Simulation summary

lonsdaleite Ge was studied in DFT-LDA (remark: doubtful), where its shear modulus (Hill average) equals 51.49 GPa, its Young's modulus (Hill average) equals 125.1 GPa, its Poisson's ratio (Hill average) equals 0.215, its Vickers hardness (empirical estimate) equals 7.775 GPa, its longitudinal speed of sound in a polycrystal equals 5.064 km/s and its transverse speed of sound in a polycrystal equals 3.052 km/s. In experiments on Ge (Fd-3m), the shear modulus is 53.82 GPa (298 K, quasi-isotropic), the Young's modulus is 132 GPa and the longitudinal speed of sound is 5.18 km/s (293 K). In experiments on Ge (cubic, Fd-3m), the transverse speed of sound is 3.2 km/s. In experiments on Ge (diamond, Fd-3m), the Poisson's ratio is 0.27 (300 K) and the Vickers hardness is 780 kgf/mm².

Within MACE-MPA-0 (machine-learned potential), ZnTeO4 (Pnma) is found to have a shear modulus (Hill average) of 18.90 GPa, a Young's modulus (Hill average) of 50.12 GPa, a Poisson's ratio (Hill average) of 0.326, a longitudinal speed of sound in a polycrystal of 3.843 km/s, a transverse speed of sound in a polycrystal of 1.952 km/s and an elastic Debye temperature of 268.1 K.

Within rev-vdW-DF2, γ-GeTe (Pnma) is found to have a shear modulus (Hill average) of 34.95 GPa, a Young's modulus (Hill average) of 75.10 GPa and a Poisson's ratio (Hill average) of 0.074. Measurements on GeTe (R3m) find a shear modulus of 23.4 GPa (ultrasonic pulse-echo time of flight) and a Young's modulus of 50.9 GPa (resonant ultrasound spectroscopy at room temperature). Measurements on GeTe (rhombohedral, R3m) find a Poisson's ratio of 0.25 (ceramic, 300 K, derived from ultrasonic sound velocities).

Al2SbAs (P-4m2) was studied in SevenNet-l3i5 (machine-learned potential), where its shear modulus (Hill average) equals 22.74 GPa, its Young's modulus (Hill average) equals 60.38 GPa, its elastic constant C11 equals 88.66 GPa, its elastic constant C12 equals 35.65 GPa, its elastic constant C13 equals 47.68 GPa and its elastic constant C33 equals 87.25 GPa.